DFT results

At the vdW-DF-cx level, trigonal VMoI6 in P-31m, trigonal shows a volume of 34.0 Å³ per atom.
According to DFT-PBE, tetragonal WIrO6 in P4/mmm, tetragonal has a volume of 13.6 Å³ per atom.
At the DFT-PBEsol level, trigonal PbSiGe2 in P3m1, trigonal (at 4.5 GPa) shows a volume of 25.1 Å³ per atom.
According to PET-OMAD-S (machine-learned potential), rhombohedral Li6TeO6 in R-3, rhombohedral (biaxial ε_∥ = +2.4%, (0001) plane) has a volume of 10.4 Å³ per atom. In the lab, unstrained Li6TeO6 (R-3) shows a volume of 9.70 Å³/atom (diffraction).
At the MACE-MPA-0+D3(BJ) (machine-learned potential) level, trigonal Na2Li2Se3O in P3m1, trigonal shows a volume of 19.0 Å³ per atom.
At the PET-OMat-S+D3(BJ) (machine-learned potential) level, trigonal SnSSe in P3m1, trigonal (ordered, space group P3m1, 10% unlike pairs) shows a volume of 24.1 Å³ per atom.
At the PBE+U level, orthorhombic Na2HgFeF7 in Ima2, orthorhombic shows a volume of 15.5 Å³ per atom.
At the WC level, Cs3Bi in P63/mmc shows a volume of 49.4 Å³ per atom.
At the r²SCAN+D3(BJ) level, zinc-blende CdS in F-43m, cubic (biaxial ε_∥ = -1.5%, (001) plane) shows a volume of 24.8 Å³ per atom. Experiment gives unstrained CdS (F-43m) a volume of 24.81 Å³/atom (diffraction).
According to CHGNet 0.3.0+D3(BJ) (machine-learned potential), triclinic LiBiV4O12 in P-1, triclinic (at 5 GPa) has a volume of 11.0 Å³ per atom.
At the PET-OMat-S (machine-learned potential) level, orthorhombic GaSb in Pmmn, orthorhombic shows a volume of 24.1 Å³ per atom.
According to MACE-MPA-0 (machine-learned potential), monoclinic Ge2COS in Cc, monoclinic has a volume of 17.8 Å³ per atom.
At the MACE-MPA-0+D3(BJ) (machine-learned potential) level, cubic BN in F-43m, cubic (biaxial ε_∥ = -2.4%, (001) plane) shows a volume of 5.7 Å³ per atom. In experiments on unstrained BN (F-43m), the volume is 5.91 Å³/atom (diffraction).
According to PET-OMAD-S (machine-learned potential), trigonal Ag9In5 in P3m1, trigonal has a volume of 19.4 Å³ per atom.
According to DFT (LDA), hexagonal Co6TiSiGe5 in P6mm, hexagonal (at 5 GPa) has a volume of 11.7 Å³ per atom.
According to DFT-PBEsol, cubic CsRbPtI6 in F-43m, cubic has a volume of 39.2 Å³ per atom.